First-principles data

GdBa2O4 (space group I4/mmm, #139)
functional: r²SCAN
modulus of elasticity in shear: 42.6 GPa
E: 110 GPa
negative ratio of transverse to axial strain: 0.29
calculated density: 6.35 g/cc
K: 88.0 GPa
universal anisotropy factor AU: 0.15

Ho2Mo2C3 (space group C2/m)
functional: r²SCAN
modulus of elasticity in shear: 109 GPa
E: 270 GPa
negative ratio of transverse to axial strain: 0.23
calculated density: 9.07 g/cc
K: 166 GPa
universal anisotropy factor AU: 0.31

La2YSbO7 (space group Imma)
functional: r²SCAN
modulus of elasticity in shear: 81.7 GPa
E: 209 GPa
negative ratio of transverse to axial strain: 0.28
calculated density: 6.19 g/cc
K: 155 GPa
universal anisotropy factor AU: 0.10

GeBr2F10 (space group P21/c, #14)
functional: r²SCAN+rVV10
modulus of elasticity in shear: 9.1 GPa
E: 23.8 GPa
negative ratio of transverse to axial strain: 0.31
calculated density: 3.80 g/cc
K: 20.4 GPa
universal anisotropy factor AU: 2.2
observed: GeBr2F10 (monoclinic): density = 3.46 g/cm³ (single crystal, X-ray density, single-crystal X-ray diffraction)

InCu2Se3 (space group Cc, #9)
functional: r²SCAN
modulus of elasticity in shear: 20.4 GPa
E: 55.5 GPa
negative ratio of transverse to axial strain: 0.36
calculated density: 5.77 g/cc
K: 65.8 GPa
universal anisotropy factor AU: 1.1

MnLaTeO6 (space group C2/c, #15)
functional: r²SCAN+U
modulus of elasticity in shear: 53.7 GPa
E: 142 GPa
negative ratio of transverse to axial strain: 0.33
calculated density: 5.66 g/cc
K: 133 GPa
universal anisotropy factor AU: 0.97

Al5TaTi4 (space group P4/mmm, #123)
functional: r²SCAN
modulus of elasticity in shear: 80.7 GPa
E: 201 GPa
negative ratio of transverse to axial strain: 0.24
calculated density: 5.21 g/cc
K: 130 GPa
universal anisotropy factor AU: 1.1

Sr2SmSbO6 (space group P21/c)
functional: r²SCAN
modulus of elasticity in shear: 71.6 GPa
E: 184 GPa
negative ratio of transverse to axial strain: 0.28
calculated density: 6.21 g/cc
K: 141 GPa
universal anisotropy factor AU: 0.24
observed: Sr2SmSbO6 (tetragonal): density = 6.26 g/cm³

Ca6PdAg5 (space group Cmmm)
functional: r²SCAN
modulus of elasticity in shear: 17.1 GPa
E: 45.3 GPa
negative ratio of transverse to axial strain: 0.32
calculated density: 5.02 g/cc
K: 42.5 GPa
universal anisotropy factor AU: 0.24

PdIr5La8 (space group I-4, #82)
functional: r²SCAN
modulus of elasticity in shear: 18.6 GPa
E: 51.2 GPa
negative ratio of transverse to axial strain: 0.37
calculated density: 9.84 g/cc
K: 68.0 GPa
universal anisotropy factor AU: 0.91

FeLa2CaO6 (space group C2/m, #12)
functional: r²SCAN+U
modulus of elasticity in shear: 48.8 GPa
E: 130 GPa
negative ratio of transverse to axial strain: 0.34
calculated density: 5.83 g/cc
K: 128 GPa
universal anisotropy factor AU: 2.0

IrNi3La2 (space group R-3m, #166)
functional: r²SCAN
modulus of elasticity in shear: 35.1 GPa
E: 96.5 GPa
negative ratio of transverse to axial strain: 0.38
calculated density: 10.6 g/cc
K: 129 GPa
universal anisotropy factor AU: 0.22

LaRh3As (space group I4mm)
functional: r²SCAN
modulus of elasticity in shear: 47.2 GPa
E: 128 GPa
negative ratio of transverse to axial strain: 0.36
calculated density: 9.53 g/cc
K: 154 GPa
universal anisotropy factor AU: 0.14

Nb2MnO6 (space group C2/m, #12)
functional: r²SCAN+U
modulus of elasticity in shear: 49.7 GPa
E: 130 GPa
negative ratio of transverse to axial strain: 0.31
calculated density: 4.88 g/cc
K: 113 GPa
universal anisotropy factor AU: 0.74
observed: Nb2MnO6 (columbite, Pbcn): density = 5.27 g/cm³ (X-ray density)

Al2Nb3Hf3 (space group Pmmm, #47)
functional: r²SCAN
modulus of elasticity in shear: 57.2 GPa
E: 151 GPa
negative ratio of transverse to axial strain: 0.32
calculated density: 9.59 g/cc
K: 136 GPa
universal anisotropy factor AU: 1.2

BiZnCoLa2 (space group P4/mmm, #123)
functional: r²SCAN+rVV10
modulus of elasticity in shear: 34.7 GPa
E: 88.7 GPa
negative ratio of transverse to axial strain: 0.28
calculated density: 7.97 g/cc
K: 65.3 GPa
universal anisotropy factor AU: 0.40

GaLiSe2 (space group Pna21, #33)
functional: r²SCAN
modulus of elasticity in shear: 19.4 GPa
E: 49.9 GPa
negative ratio of transverse to axial strain: 0.29
calculated density: 4.15 g/cc
K: 38.6 GPa
universal anisotropy factor AU: 0.24
observed: density = 4.24 g/cm³ (single crystal, calculated from X-ray cell)

GaAgTe2 (space group R3m, #160)
functional: r²SCAN+rVV10
modulus of elasticity in shear: 10.8 GPa
E: 30.0 GPa
negative ratio of transverse to axial strain: 0.39
calculated density: 5.85 g/cc
K: 46.3 GPa
universal anisotropy factor AU: 1.5
observed: GaAgTe2 (I-42d): bulk modulus = 41.2 GPa (by x-ray diffraction under pressure, on a powder); GaAgTe2 (chalcopyrite, I-42d): density = 6.05 g/cm³ (X-ray)

PdRh6V (space group P4/mmm, #123)
functional: r²SCAN
modulus of elasticity in shear: 138 GPa
E: 351 GPa
negative ratio of transverse to axial strain: 0.28
calculated density: 11.7 g/cc
K: 263 GPa
universal anisotropy factor AU: 0.42

hexagonal ReB2 (space group P63/mmc)
functional: r²SCAN
modulus of elasticity in shear: 291 GPa
E: 686 GPa
negative ratio of transverse to axial strain: 0.18
calculated density: 12.7 g/cc
K: 348 GPa
universal anisotropy factor AU: 0.22
observed: shear modulus = 276 GPa (polycrystal, 300 K, resonant ultrasound spectroscopy), Young's modulus = 712 GPa (polycrystal, nanoindentation), Poisson's ratio = 0.163 (polycrystal, 300 K, resonant ultrasound spectroscopy), density = 12.68 g/cm³ (hexagonal, theoretical density from lattice), bulk modulus = 360 GPa (hexagonal ReB2, synchrotron powder XRD in diamond anvil cell)

Ir2AuTe4 (space group Fd-3m, #227)
functional: r²SCAN+rVV10
modulus of elasticity in shear: 27.3 GPa
E: 75.1 GPa
negative ratio of transverse to axial strain: 0.37
calculated density: 10.3 g/cc
K: 99.1 GPa
universal anisotropy factor AU: 0.01

Zn2MnTe3 (space group Cc)
functional: r²SCAN+rVV10
modulus of elasticity in shear: 19.3 GPa
E: 51.1 GPa
negative ratio of transverse to axial strain: 0.32
calculated density: 5.42 g/cc
K: 48.6 GPa
universal anisotropy factor AU: 0.70

La6P3Se2S (space group C2/m, #12)
functional: r²SCAN+rVV10
modulus of elasticity in shear: 44.6 GPa
E: 113 GPa
negative ratio of transverse to axial strain: 0.26
calculated density: 5.63 g/cc
K: 78.4 GPa
universal anisotropy factor AU: 1.3

SrMgAg (space group Pnma)
functional: r²SCAN
modulus of elasticity in shear: 14.8 GPa
E: 38.9 GPa
negative ratio of transverse to axial strain: 0.31
calculated density: 4.37 g/cc
K: 34.5 GPa
universal anisotropy factor AU: 0.74